Relaxed structures from a DFT study of interstitial Pt in Sc2O3 (Ia-3)

They can include metastable forms and reference structures, such as a clean host or a free molecule. Learned potentials proposed many of the starting structures, and made any amorphous part.

A periodic cell (O48PtSc32, charge +2), relaxed in DD-RSH-CAM with forces of up to 0.16 eV/Å left:
81
Lattice="0 0 -9.8336 0 9.8336 0 9.8336 0 0" pbc="T T T"
Sc 4.847 0.061 -9.801
Sc 7.4 2.176 -9.81
Sc 2.465 7.732 -9.831
Sc 7.301 6.907 -9.738
Sc 0.261 0.259 -9.61
O 8.469 8.606 -9.126
O 3.512 1.313 -8.887
O 6.294 3.639 -8.882
O 1.361 6.23 -8.932
O 0.916 3.558 -8.56
O 3.989 8.466 -8.571
O 6.201 0.957 -8.475
O 8.886 1.435 -8.463
O 3.62 3.983 -8.456
O 8.517 5.879 -8.457
O 5.818 6.274 -8.519
O 1.341 8.876 -8.423
Sc 0.005 7.377 -7.763
Sc 4.915 2.476 -7.723
Sc 2.826 0.009 -7.356
Sc 7.705 0.026 -7.385
Sc 2.098 4.925 -7.395
Sc 7.009 4.892 -7.346
Sc 9.825 2.482 -6.987
Sc 4.917 7.375 -7.032
O 1.286 0.938 -6.315
O 8.52 3.956 -6.301
O 3.625 5.859 -6.327
O 0.93 6.303 -6.262
O 8.877 8.468 -6.295
O 6.208 8.894 -6.337
O 3.959 1.381 -6.23
O 5.857 3.528 -6.208
O 1.385 3.625 -5.891
O 6.305 6.213 -5.872
O 3.527 8.529 -5.907
O 8.43 1.274 -5.826
Sc 9.825 4.887 -4.968
Sc 2.479 7.004 -4.981
Sc 7.412 7.706 -4.962
Sc 4.86 9.823 -5.003
Sc 2.439 2.108 -4.929
Sc 7.371 2.797 -4.902
Sc 4.916 4.923 -4.942
Sc 0.009 9.819 -4.937
O 6.129 1.341 -4.053
O 3.52 3.632 -3.999
O 8.495 6.178 -4.029
O 1.45 8.504 -3.994
O 5.857 8.313 -3.728
O 3.563 0.954 -3.565
O 0.9 1.374 -3.637
O 8.873 3.539 -3.631
O 1.345 5.778 -3.627
O 3.965 6.29 -3.638
O 6.198 4.005 -3.545
O 8.68 8.746 -3.528
Sc 0.151 7.23 -2.941
Sc 4.855 2.543 -2.844
Sc 2.08 0.022 -2.49
Pt 6.127 0.055 -2.526
Sc 2.812 4.907 -2.485
Sc 7.702 4.947 -2.495
Sc 0.02 2.519 -2.132
Sc 4.845 7.318 -2.13
Sc 8.329 8.982 -1.567
O 1.275 4.036 -1.396
O 6.178 5.872 -1.363
O 3.545 8.869 -1.373
O 3.949 3.57 -1.308
O 8.802 6.481 -1.349
O 0.707 8.604 -1.328
O 8.717 1.008 -1.215
O 5.876 1.568 -1.248
O 1.483 1.374 -0.961
O 8.446 3.693 -0.966
O 3.5 6.218 -0.958
O 6.302 8.564 -0.991
Sc 2.471 2.878 -0.006
Sc 0 4.933 -0.011
Sc 4.895 4.908 0

A periodic cell (O48PtSc32, charge +1, net moment 1 μB), relaxed in DD-RSH-CAM:
81
Lattice="0 0 -9.8336 0 9.8336 0 9.8336 0 0" pbc="T T T"
Sc 2.508 7.63 -9.826
Sc 0.211 0.149 -9.203
O 3.482 1.255 -8.899
O 6.28 3.604 -8.921
O 1.39 6.145 -8.891
O 8.519 8.592 -8.786
O 0.938 3.484 -8.551
O 5.881 6.285 -8.565
O 6.176 0.932 -8.468
O 8.787 1.478 -8.514
O 3.618 3.943 -8.481
O 8.536 5.855 -8.468
O 4.008 8.415 -8.546
O 1.396 8.723 -8.323
Sc 4.902 2.442 -7.743
Sc 9.819 7.293 -7.682
Sc 2.114 4.879 -7.397
Sc 7.012 4.899 -7.404
Sc 7.646 0 -7.332
Sc 2.879 9.782 -7.345
Sc 9.797 2.505 -6.996
Sc 4.926 7.326 -7.047
O 1.246 0.906 -6.422
O 8.516 3.972 -6.308
O 3.627 5.822 -6.327
O 6.191 8.857 -6.312
O 3.962 1.353 -6.23
O 5.847 3.511 -6.236
O 0.945 6.253 -6.215
O 8.871 8.424 -6.178
O 1.366 3.597 -5.881
O 6.296 6.179 -5.879
O 3.547 8.495 -5.867
O 8.433 1.281 -5.844
Sc 2.455 2.102 -4.954
Sc 9.821 4.886 -4.951
Sc 2.473 6.975 -4.952
Sc 0.004 9.816 -4.957
Sc 7.343 2.794 -4.916
Sc 4.913 4.889 -4.938
Sc 7.349 7.682 -4.934
Sc 4.889 9.806 -4.948
O 6.215 1.288 -4.035
O 3.519 3.595 -4.006
O 8.445 6.175 -4.008
O 1.381 8.5 -4.04
O 0.987 1.406 -3.686
O 8.882 3.549 -3.655
O 5.806 8.42 -3.659
O 3.611 0.906 -3.566
O 1.307 5.783 -3.583
O 3.971 6.263 -3.634
O 8.479 8.859 -3.552
O 6.194 3.953 -3.541
Sc 0.028 7.217 -2.895
Sc 4.872 2.452 -2.841
Sc 6.824 0.003 -2.523
Sc 2.82 4.885 -2.478
Sc 7.705 4.906 -2.461
Sc 2.177 9.754 -2.527
Sc 0.004 2.531 -2.199
Sc 4.92 7.334 -2.118
O 8.257 1.266 -1.785
Pt 9.482 9.561 -1.714
O 1.302 3.947 -1.396
O 6.224 5.86 -1.387
O 1.108 8.197 -1.39
O 3.648 8.854 -1.4
O 5.736 1.359 -1.308
O 3.962 3.522 -1.314
O 8.896 6.274 -1.324
O 3.556 6.17 -0.957
O 1.292 1.196 -0.875
O 8.444 3.654 -0.942
O 6.297 8.535 -0.95
Sc 7.305 2.132 -0.058
Sc 2.465 2.804 -0.004
Sc 4.933 4.905 -0.022
Sc 9.826 4.895 -0.012
Sc 7.417 7.06 -0.028
Sc 4.891 9.804 -0.005

A periodic cell (O48PtSc32), relaxed in DD-RSH-CAM with forces of up to 0.21 eV/Å left:
81
Lattice="0 0 -9.8336 0 9.8336 0 9.8336 0 0" pbc="T T T"
Sc 4.877 0.021 -9.798
Sc 9.788 0.02 -9.812
Sc 7.407 2.063 -9.791
Sc 2.4 2.79 -9.807
Sc 9.796 4.933 -9.82
Sc 2.311 7.827 -9.826
Pt 4.462 6.458 -9.381
O 3.495 1.29 -8.878
O 1.31 6.247 -8.882
O 8.43 8.552 -8.88
O 6.395 3.595 -8.79
O 8.88 1.381 -8.509
O 0.92 3.557 -8.534
O 3.638 3.843 -8.469
O 6.196 0.935 -8.425
O 8.532 5.849 -8.442
O 3.951 8.599 -8.424
O 1.235 8.928 -8.425
O 6.103 6.614 -8.276
Sc 4.893 2.441 -7.661
Sc 9.793 7.37 -7.706
Sc 2.157 4.95 -7.429
Sc 2.767 0.039 -7.347
Sc 7.016 4.968 -7.301
Sc 7.695 9.824 -7.339
Sc 9.809 2.487 -7.011
Sc 4.879 7.446 -6.861
O 1.242 0.969 -6.276
O 8.511 3.995 -6.281
O 3.601 5.866 -6.256
O 3.935 1.394 -6.181
O 5.838 3.552 -6.173
O 0.932 6.31 -6.219
O 8.85 8.454 -6.184
O 6.189 8.94 -6.21
O 1.365 3.645 -5.88
O 8.416 1.309 -5.844
O 3.484 8.57 -5.782
O 6.258 6.225 -5.73
Sc 4.872 0.006 -4.873
Sc 9.793 0.014 -4.902
Sc 2.403 2.124 -4.92
Sc 7.348 2.815 -4.902
Sc 4.882 4.923 -4.874
Sc 9.823 4.934 -4.946
Sc 2.416 7.025 -4.901
Sc 7.34 7.749 -4.859
O 6.263 1.289 -3.963
O 3.494 3.615 -4.005
O 8.449 6.23 -3.979
O 1.336 8.547 -3.956
O 0.899 1.397 -3.611
O 8.877 3.538 -3.636
O 1.243 5.864 -3.558
O 3.933 6.296 -3.614
O 5.803 8.463 -3.578
O 3.569 0.942 -3.534
O 6.179 3.946 -3.494
O 8.495 8.914 -3.506
Sc 4.863 2.415 -2.877
Sc 9.802 7.391 -2.809
Sc 2.694 4.898 -2.497
Sc 7.753 4.923 -2.493
Sc 2.055 0.026 -2.449
Sc 6.988 0.016 -2.437
Sc 9.79 2.466 -2.1
Sc 4.84 7.381 -2.089
O 6.228 5.792 -1.457
O 8.503 0.947 -1.358
O 3.828 3.432 -1.394
O 1.215 3.963 -1.386
O 5.823 1.49 -1.252
O 8.882 6.311 -1.296
O 0.86 8.503 -1.294
O 3.572 8.949 -1.35
O 3.183 6.295 -1.105
O 6.299 8.588 -0.954
O 1.329 1.298 -0.928
O 8.385 3.622 -0.94
Sc 5.2 4.342 -0.331
Sc 7.374 7.074 -0.01

A periodic cell (O48PtSc32, charge -1, net moment 1 μB), relaxed in DD-RSH-CAM with forces of up to 0.10 eV/Å left:
81
Lattice="0 0 -9.8336 0 9.8336 0 9.8336 0 0" pbc="T T T"
Sc 2.524 7.618 -9.801
Sc 4.874 9.805 -9.832
Sc 0.241 0.119 -9.406
O 3.502 1.274 -8.863
O 6.303 3.593 -8.929
O 1.42 6.133 -8.862
O 8.474 8.537 -8.718
O 8.837 1.445 -8.564
O 5.875 6.28 -8.558
O 6.198 0.937 -8.475
O 0.975 3.478 -8.534
O 3.655 3.962 -8.466
O 8.554 5.85 -8.482
O 4.007 8.429 -8.518
O 1.39 8.738 -8.329
Sc 4.923 2.438 -7.744
Sc 9.825 7.308 -7.69
Sc 2.128 4.871 -7.38
Sc 7.028 4.912 -7.43
Sc 7.676 9.823 -7.362
Sc 2.854 9.795 -7.34
Sc 9.813 2.479 -7.013
Sc 4.935 7.329 -7.049
O 1.274 0.928 -6.368
O 8.528 3.975 -6.314
O 3.63 5.825 -6.309
O 6.188 8.863 -6.32
O 3.964 1.361 -6.218
O 5.865 3.513 -6.238
O 0.957 6.253 -6.206
O 8.901 8.411 -6.21
O 8.436 1.301 -5.884
O 1.369 3.591 -5.866
O 6.297 6.168 -5.891
O 3.526 8.495 -5.864
Sc 7.357 7.708 -4.957
Sc 2.437 2.073 -4.928
Sc 7.361 2.792 -4.91
Sc 4.927 4.89 -4.935
Sc 9.828 4.895 -4.937
Sc 2.461 6.983 -4.927
Sc 4.863 9.801 -4.936
Sc 9.8 9.807 -4.941
O 6.176 1.31 -4.073
O 3.522 3.591 -4.003
O 8.448 6.197 -3.993
O 1.348 8.495 -4.012
O 8.375 8.964 -3.775
O 0.957 1.383 -3.66
O 8.908 3.563 -3.651
O 5.762 8.411 -3.659
O 1.323 5.781 -3.577
O 3.973 6.255 -3.634
O 3.574 0.894 -3.545
O 6.207 3.951 -3.543
Sc 0.019 7.256 -2.852
Sc 4.863 2.438 -2.848
Sc 6.798 0.005 -2.534
Sc 2.827 4.892 -2.467
Sc 7.743 4.885 -2.448
Sc 2.064 9.758 -2.43
Sc 0.012 2.475 -2.172
Sc 4.907 7.349 -2.1
O 8.189 1.411 -1.89
Pt 9.081 9.328 -1.626
O 1.329 3.966 -1.383
O 6.262 5.871 -1.408
O 3.636 8.874 -1.383
O 5.699 1.351 -1.304
O 3.991 3.538 -1.32
O 8.964 6.175 -1.332
O 1.185 8.2 -1.313
O 1.407 1.29 -0.896
O 8.471 3.649 -0.89
O 3.581 6.165 -0.946
O 6.19 8.511 -0.918
Sc 7.332 2.103 -0.099
Sc 7.518 7.144 -0.12
Sc 2.492 2.814 -0.014
Sc 0.018 4.877 0.001
Sc 4.981 4.918 -0.024

A periodic cell (O48PtSc32, charge -2), relaxed in DD-RSH-CAM:
81
Lattice="0 0 -9.8336 0 9.8336 0 9.8336 0 0" pbc="T T T"
Sc 2.426 2.771 -9.778
Sc 0 4.919 -9.82
Sc 7.412 7.01 -9.778
Sc 4.905 9.783 -9.81
Sc 9.826 9.815 -9.813
Sc 7.401 1.976 -9.724
Sc 4.542 5.109 -9.634
O 1.46 6.211 -8.869
O 8.466 8.523 -8.858
O 3.54 1.274 -8.85
O 6.455 3.397 -8.591
O 8.928 1.297 -8.457
O 0.957 3.548 -8.479
O 5.791 6.357 -8.503
O 3.944 8.446 -8.509
O 6.205 0.799 -8.395
O 8.598 5.902 -8.38
O 1.298 8.908 -8.43
O 3.603 3.895 -8.309
Sc 0.022 7.389 -7.675
Sc 4.948 2.439 -7.642
Sc 7.048 4.904 -7.351
Sc 2.798 0.021 -7.337
Sc 2.123 4.922 -7.306
Sc 7.747 9.776 -7.293
Sc 0.002 2.451 -6.998
Sc 4.924 7.419 -6.982
O 1.295 0.96 -6.254
O 8.568 3.963 -6.279
O 3.651 5.92 -6.272
O 3.941 1.427 -6.167
O 0.988 6.297 -6.212
O 8.95 8.483 -6.196
O 6.21 8.912 -6.193
O 5.849 3.585 -6.128
O 6.345 6.25 -5.98
O 8.448 1.292 -5.822
O 1.418 3.622 -5.832
O 3.517 8.598 -5.836
Sc 9.808 0.009 -4.881
Sc 4.905 0.103 -4.872
Sc 2.478 2.155 -4.85
Sc 7.36 2.808 -4.912
Sc 0.066 4.914 -4.92
Sc 2.449 7.063 -4.916
Sc 5.07 5.108 -4.746
Sc 7.237 7.673 -4.747
O 8.706 6.341 -4.195
O 1.384 8.582 -3.951
O 6.312 1.341 -3.931
O 3.564 3.685 -3.9
O 0.934 1.415 -3.586
O 8.901 3.591 -3.595
O 6.237 3.87 -3.582
O 3.8 6.373 -3.611
O 3.611 1.037 -3.475
O 1.293 5.856 -3.518
O 6.296 6.392 -3.456
O 5.689 8.721 -3.539
O 8.49 8.905 -3.496
Sc 7.67 5.154 -2.824
Sc 0.03 7.4 -2.827
Sc 4.947 2.554 -2.7
Sc 2.77 4.926 -2.452
Sc 2.119 0.04 -2.431
Sc 6.982 0.029 -2.432
Sc 4.995 7.325 -2.24
Sc 9.807 2.487 -2.048
O 1.267 3.997 -1.364
O 8.53 0.884 -1.34
O 8.924 6.339 -1.346
O 0.947 8.48 -1.279
O 3.595 8.953 -1.345
O 5.845 1.344 -1.226
O 3.831 3.537 -1.197
O 3.498 6.293 -0.989
O 1.364 1.301 -0.904
O 6.297 8.429 -0.942
Pt 6.687 4.613 -0.701
O 8.664 3.409 -0.632
Sc 2.445 7.788 -0.002

A periodic cell (O48PtSc32, charge +2), relaxed in HSE06 with forces of up to 0.16 eV/Å left:
81
Lattice="0 0 -9.8336 0 9.8336 0 9.8336 0 0" pbc="T T T"
Sc 7.357 2.106 -9.818
Sc -0.001 4.922 -9.807
Sc 4.908 4.888 -9.782
Sc 7.395 7.001 -9.769
Sc 2.5 7.706 -9.788
Sc 4.924 9.82 -9.811
Sc 9.779 9.822 -9.749
O 3.51 1.272 -8.926
O 6.308 3.628 -8.861
O 1.394 6.209 -8.882
O 8.44 8.531 -8.849
O 8.883 1.385 -8.524
O 0.937 3.521 -8.544
O 5.843 6.309 -8.492
O 3.964 8.462 -8.459
O 6.201 0.935 -8.427
O 3.607 3.959 -8.443
O 8.543 5.855 -8.416
O 1.29 8.896 -8.409
Sc 4.91 2.482 -7.765
Sc -0.001 7.375 -7.721
Sc 2.791 0.026 -7.364
Sc 7.747 0.008 -7.396
Sc 2.091 4.89 -7.404
Sc 7.011 4.926 -7.353
Sc 9.831 2.476 -7.025
Sc 4.919 7.379 -6.985
O 1.28 0.953 -6.279
O 3.969 1.442 -6.283
O 8.538 3.986 -6.3
O 3.599 5.877 -6.298
O 6.255 8.877 -6.335
O 5.826 3.552 -6.186
O 0.895 6.277 -6.232
O 8.908 8.46 -6.177
O 8.42 1.31 -5.86
O 1.381 3.642 -5.865
O 6.28 6.227 -5.815
O 3.548 8.61 -5.628
Sc 5.185 0.265 -5.144
Sc 2.378 6.908 -5.016
Sc 9.761 0.06 -4.947
Sc 2.485 2.176 -4.941
Sc 7.386 2.882 -4.911
Sc 4.914 4.936 -4.902
Sc 9.811 4.909 -4.916
Sc 7.376 7.736 -4.916
O 6.406 1.373 -3.952
O 3.523 3.698 -3.954
O 8.409 6.214 -3.963
O 1.382 8.562 -3.937
O 3.802 1.008 -3.693
O 0.961 1.574 -3.668
O 8.869 3.564 -3.612
O 3.889 6.486 -3.573
O 5.63 8.596 -3.596
O 6.19 4.041 -3.515
O 1.258 5.868 -3.549
O 8.462 8.871 -3.538
Sc 3.408 8.983 -3.351
Sc 4.937 2.52 -2.784
Sc 9.759 7.319 -2.79
Pt 1.204 0.05 -2.395
Sc 6.998 0.021 -2.425
Sc 2.785 4.947 -2.423
Sc 7.732 4.909 -2.432
Sc 9.771 2.542 -2.07
Sc 5.073 7.229 -1.977
O 8.486 0.951 -1.356
O 1.278 4.008 -1.377
O 3.763 8.752 -1.389
O 5.816 1.381 -1.274
O 3.96 3.534 -1.282
O 6.26 5.774 -1.292
O 8.885 6.295 -1.275
O 0.942 8.305 -1.19
O 1.231 1.335 -0.866
O 8.431 3.634 -0.914
O 3.575 6.176 -0.889
O 6.372 8.508 -0.92
Sc 2.456 2.799 -0.013

A periodic cell (O48PtSc32, charge +2), relaxed in DD-RSH-CAM:
81
Lattice="0 0 -9.8336 0 9.8336 0 9.8336 0 0" pbc="T T T"
Sc 7.356 2.107 -9.82
Sc 0 4.922 -9.809
Sc 4.908 4.886 -9.783
Sc 7.399 7.003 -9.769
Sc 2.495 7.708 -9.792
Sc 4.924 9.822 -9.815
Sc 9.776 9.825 -9.747
O 3.515 1.276 -8.925
O 6.302 3.624 -8.862
O 1.389 6.212 -8.881
O 8.447 8.529 -8.843
O 8.876 1.38 -8.52
O 0.939 3.528 -8.542
O 3.604 3.956 -8.45
O 5.846 6.306 -8.489
O 3.962 8.467 -8.456
O 6.202 0.937 -8.435
O 8.544 5.858 -8.423
O 1.291 8.896 -8.414
Sc 4.909 2.484 -7.765
Sc 0.004 7.373 -7.718
Sc 2.789 0.029 -7.368
Sc 7.744 0.008 -7.395
Sc 2.092 4.891 -7.406
Sc 7.014 4.924 -7.357
Sc 9.83 2.476 -7.026
Sc 4.921 7.378 -6.983
O 1.284 0.956 -6.276
O 3.973 1.434 -6.287
O 8.536 3.984 -6.295
O 3.597 5.879 -6.291
O 6.258 8.879 -6.326
O 5.833 3.557 -6.189
O 0.903 6.273 -6.229
O 8.908 8.465 -6.18
O 8.429 1.311 -5.861
O 1.378 3.639 -5.868
O 6.279 6.23 -5.819
O 3.549 8.608 -5.618
Sc 5.178 0.258 -5.14
Sc 9.766 0.059 -4.952
Sc 2.384 6.907 -5.009
Sc 2.482 2.171 -4.939
Sc 7.39 2.88 -4.909
Sc 4.918 4.933 -4.906
Sc 9.81 4.906 -4.918
Sc 7.385 7.731 -4.922
O 6.401 1.372 -3.958
O 3.529 3.694 -3.955
O 8.419 6.218 -3.96
O 1.387 8.567 -3.921
O 3.801 1.002 -3.703
O 0.956 1.565 -3.666
O 8.866 3.572 -3.608
O 1.259 5.87 -3.554
O 3.886 6.485 -3.565
O 5.621 8.605 -3.585
O 6.191 4.036 -3.52
O 8.463 8.87 -3.545
Sc 3.414 8.983 -3.346
Sc 4.935 2.515 -2.788
Sc 9.763 7.318 -2.786
Sc 6.997 0.023 -2.426
Pt 1.199 0.055 -2.39
Sc 2.785 4.945 -2.422
Sc 7.728 4.91 -2.431
Sc 9.768 2.543 -2.072
Sc 5.066 7.232 -1.971
O 8.48 0.952 -1.351
O 1.28 4.003 -1.374
O 3.763 8.748 -1.391
O 5.818 1.375 -1.282
O 3.958 3.537 -1.287
O 6.259 5.782 -1.289
O 8.883 6.29 -1.279
O 0.937 8.318 -1.19
O 1.213 1.339 -0.869
O 8.435 3.632 -0.918
O 3.578 6.176 -0.888
O 6.367 8.503 -0.922
Sc 2.453 2.798 -0.015

A periodic cell (O48PtSc32, charge +3, atomic moments summing to 1 μB), relaxed in r2SCAN with forces of up to 0.14 eV/Å left:
81
Lattice="0 0 -9.8336 0 9.8336 0 9.8336 0 0" pbc="T T T"
Sc 2.461 2.808 -9.802
Sc 0.016 4.946 -9.827
Sc 7.366 7.022 -9.805
Sc 2.461 7.708 -9.828
Sc 0.049 9.785 -9.799
Sc 4.888 9.801 -9.797
Sc 7.404 2.07 -9.608
O 3.522 1.28 -8.896
O 6.318 3.62 -8.893
O 1.369 6.184 -8.917
O 8.452 8.528 -8.899
O 0.907 3.522 -8.564
O 5.839 6.303 -8.555
O 3.99 8.453 -8.553
O 8.935 1.342 -8.506
O 3.619 3.975 -8.451
O 8.537 5.84 -8.461
O 6.198 0.919 -8.416
O 1.301 8.858 -8.428
Sc 4.878 2.453 -7.736
Sc 9.828 7.36 -7.726
Sc 2.098 4.908 -7.389
Sc 7.005 4.952 -7.402
Sc 2.804 9.823 -7.373
Sc 7.733 9.78 -7.359
Sc 0.027 2.445 -7.028
Sc 4.908 7.374 -7.036
O 1.285 0.923 -6.311
O 5.801 3.557 -6.258
O 8.54 3.977 -6.348
O 3.602 5.873 -6.334
O 6.201 8.891 -6.301
O 3.996 1.377 -6.2
O 0.912 6.279 -6.21
O 8.897 8.428 -6.207
O 8.419 1.28 -5.87
O 1.381 3.618 -5.866
O 6.285 6.205 -5.864
O 3.535 8.549 -5.845
Sc 7.332 2.829 -5.155
Sc 2.442 2.088 -4.96
Sc 0.013 4.93 -4.966
Sc 4.857 4.947 -4.962
Sc 7.372 7.711 -4.955
Sc 2.441 7.027 -4.936
Sc 4.888 9.786 -4.936
Sc 9.83 9.821 -4.924
O 3.458 3.639 -3.992
O 8.459 6.206 -4.024
O 1.389 8.536 -3.987
O 6.38 1.334 -3.871
O 0.951 1.388 -3.635
O 8.753 3.43 -3.612
O 6.148 4.004 -3.578
O 3.943 6.317 -3.64
O 5.861 8.415 -3.628
O 3.622 0.917 -3.546
O 1.268 5.828 -3.546
O 8.552 8.858 -3.523
Sc 4.705 2.488 -2.845
Sc 0.035 7.37 -2.817
Pt 7.369 2.448 -2.465
Sc 2.78 4.945 -2.461
Sc 7.69 5.12 -2.504
Sc 2.123 9.785 -2.468
Sc 7.049 9.611 -2.425
Sc 0.197 2.408 -2.085
Sc 4.869 7.359 -2.111
O 1.281 3.979 -1.382
O 6.187 5.873 -1.404
O 3.636 8.902 -1.384
O 8.59 0.894 -1.35
O 5.984 1.467 -1.318
O 3.951 3.51 -1.295
O 8.875 6.316 -1.299
O 0.958 8.415 -1.289
O 8.358 3.563 -1.058
O 1.446 1.26 -0.938
O 3.513 6.196 -0.941
O 6.278 8.525 -0.906
Sc 4.906 4.912 -0.005

A periodic cell (O48PtSc32, charge +1, atomic moments summing to 0.9 μB), relaxed in r2SCAN with forces of up to 0.15 eV/Å left:
81
Lattice="0 0 -9.8336 0 9.8336 0 9.8336 0 0" pbc="T T T"
Sc 9.803 0.035 -9.82
Sc 7.425 2.079 -9.794
Sc 2.372 2.765 -9.817
Sc 9.81 4.931 -9.83
Pt 4.638 6.614 -9.462
O 3.497 1.259 -8.876
O 1.369 6.236 -8.9
O 8.454 8.577 -8.887
O 6.421 3.604 -8.773
O 8.898 1.401 -8.514
O 0.925 3.546 -8.539
O 3.681 3.884 -8.515
O 3.951 8.466 -8.476
O 6.194 0.925 -8.423
O 8.57 5.854 -8.436
O 1.251 8.932 -8.428
O 6.194 6.721 -8.251
Sc 9.82 7.377 -7.707
Sc 4.918 2.419 -7.645
Sc 2.152 4.945 -7.421
Sc 2.765 0.021 -7.347
Sc 7.043 4.978 -7.3
Sc 7.713 9.83 -7.346
Sc 9.814 2.491 -7.009
Sc 4.91 7.44 -6.814
O 1.255 0.96 -6.31
O 8.526 4.011 -6.29
O 3.623 5.862 -6.301
O 3.942 1.405 -6.185
O 5.844 3.541 -6.169
O 0.942 6.316 -6.223
O 8.875 8.444 -6.189
O 6.2 8.963 -6.225
O 1.383 3.657 -5.881
O 8.412 1.316 -5.844
O 3.482 8.584 -5.797
O 6.284 6.22 -5.727
Sc 4.883 0.03 -4.884
Sc 9.804 0.021 -4.918
Sc 2.408 2.129 -4.928
Sc 7.358 2.831 -4.9
Sc 4.889 4.915 -4.889
Sc 9.825 4.943 -4.936
Sc 2.416 7.034 -4.91
Sc 7.37 7.759 -4.874
O 6.282 1.311 -3.974
O 3.485 3.632 -4.018
O 8.429 6.227 -3.969
O 1.356 8.56 -3.978
O 3.942 6.317 -3.652
O 0.897 1.421 -3.633
O 8.868 3.556 -3.625
O 5.825 8.473 -3.619
O 3.575 0.943 -3.536
O 6.165 3.986 -3.464
O 1.248 5.865 -3.544
O 8.521 8.93 -3.507
Sc 4.862 2.424 -2.885
Sc 9.809 7.392 -2.825
Sc 2.06 0.028 -2.471
Sc 7.017 0.048 -2.46
Sc 2.712 4.896 -2.509
Sc 7.72 4.924 -2.47
Sc 4.834 7.442 -2.175
Sc 9.79 2.478 -2.112
O 8.519 0.959 -1.377
O 3.787 3.379 -1.404
O 1.216 3.975 -1.4
O 3.592 8.961 -1.384
O 6.115 5.803 -1.315
O 8.871 6.321 -1.303
O 0.857 8.487 -1.302
O 5.819 1.524 -1.242
O 3.273 6.276 -1.093
O 6.336 8.613 -0.989
O 1.347 1.29 -0.943
O 8.382 3.644 -0.933
Sc 5.086 4.269 -0.235
Sc 4.907 0.042 -0.006
Sc 7.447 7.121 -0.018
Sc 2.309 7.816 -0.021
